CsRb2TaO8 (cesium rubidium tantalum oxide) (I-42m)
functional: DFT-LDA
ΔHf: -1.72 eV/atom

Hf6Te5SeS6, two-dimensional (2D) nanosheet
functional: MACE-MPA-0 (machine-learned potential)
ΔHf: -1.26 eV/atom

HfTiC (hafnium titanium carbide) (R3m)
functional: SevenNet-0 (machine-learned potential)
ΔHf: -0.67 eV/atom

HfTiS2Se2 (Pm), two-dimensional (2D) nanosheet, thickness 1 layer
functional: PBE+D3(BJ)
ΔHf: -1.27 eV/atom

Na4MgTe2Br2 (I4/mmm)
functional: DFT (PBE)
ΔHf: -1.10 eV/atom

In3GaS6 (indium gallium sulfide) (R3)
functional: PET-OMat-S (machine-learned potential)
ΔHf: -0.50 eV/atom

intermetallic RhCuAl4 (I422)
functional: DFT (PBEsol)
remark: doubtful: it includes the strain energy of another functional's geometry
ΔHf: -0.43 eV/atom

α-vanadium(V) oxide
functional: DFT (PBEsol)
ΔHf: -2.34 eV/atom
experiment: formation enthalpy = -373 kcal/mol (298 K)

Sc3AlInN5 (Cmcm)
functional: PET-OMat-S (machine-learned potential)
ΔHf: -1.28 eV/atom

ScNbN2O (Cmmm)
functional: MACE-MPA-0+D3(BJ) (machine-learned potential)
ΔHf: -1.83 eV/atom

NbV3O10 (niobium vanadium oxide) (Pm)
functional: r2SCAN meta-GGA
ΔHf: -2.53 eV/atom

rock-salt magnesia
functional: DFT (PBEsol)
ΔHf: -2.79 eV/atom
experiment: formation enthalpy = -601.7 kJ/mol (298 K, Kubaschewski thermochemical tables)